Calculated properties

Crystal  Symmetry  Case  experiment  Theory  Remark  Result
InCd2AgO4  I-42m, no. 121  -  -  PBEsol  without LO-TO splitting  top zone-centre optical mode 548 cm⁻¹
ordered In0.5Ga0.25Al0.25As  Pm, no. 6  -  -  HSE06  -  theoretical band gap 0.81 eV
Sn2Be2SSe3  P3m1  -  -  HSE06  -  theoretical minimum vertical band gap 0.750 eV
RhMoHfTa  P4mm, no. 99  -  -  PBEsol  without LO-TO splitting  top zone-centre optical mode 234 cm⁻¹
AuLaSe2  C2/m, no. 12  (001) plane strained biaxially by -1%  -  HSE06  -  theoretical band gap 1.81 eV
GaIrRuV  F-43m, no. 216  at p = 1.5 GPa  -  r²SCAN  without LO-TO splitting  top zone-centre optical mode 241 cm⁻¹
ordered In0.25Al0.75As0.5Sb0.5  R3m, no. 160  -  -  PBEsol  -  E_f -0.21 eV atom⁻¹
SbTe5  P2/m, no. 10  (001) plane strained biaxially by +2%  -  LDA  -  electronic density of states near the Fermi level (within about 0.2 eV) 0.558 states/eV per atom; mean biaxial stress (tension positive) 0.754 GPa
K2GaAlO4  P2/m  -  -  r²SCAN  -  volume 11.6 Å^3/atom
rutile TiO2  P42/mnm  -  a = 4.59, c = 2.96 Å (powder, X-ray diffraction), density = 4.24 g/cm³ (rutile, specific gravity of mineral)  r²SCAN  -  unit cell dimension a 4.597 Å; cell length c 2.954 Å; density 4.250 g/cm3; average nearest-neighbor distance 1.948 Å
Ga2InBSb4  Pm, no. 6  (001) plane strained biaxially by +1%  -  PBEsol  -  total energy per atom referenced to zero strain 1.833 meV/atom; mean biaxial stress (tension positive) 1.073 GPa
Te  P3121, no. 152  uniaxially strained by +1% along [0001], zero transverse strain  -  PBEsol+D3  doubtful: it relaxed to a cell whose proportions differ from the given one's by over 8%  lowest zone-centre optic mode frequency (negative when imaginary) 81.72 cm⁻¹
RbI  P63/mmc, no. 194  -  RbI (Fm-3m): volume = 49.21 Å³/atom (diffraction)  HSE06  -  volume 51.7 Å^3/atom
GaZnTi2  I4/mmm, no. 139  -  -  mBEEF  -  E_f -0.42 eV atom⁻¹
ordered SnS0.5Se0.25Te0.25  C2/m, no. 12  -  -  r²SCAN  -  E_f -0.35 eV atom⁻¹
Cu5Ta  P-62m, no. 189  -  -  r²SCAN  -  basal-plane ρe-ph at 300 K 11.81 μΩ cm; phonon-limited resistivity along the c axis at 300 K 18.61 μΩ cm; λe-ph 0.208; conduction-electron mean free path at 300 K 10.76 nm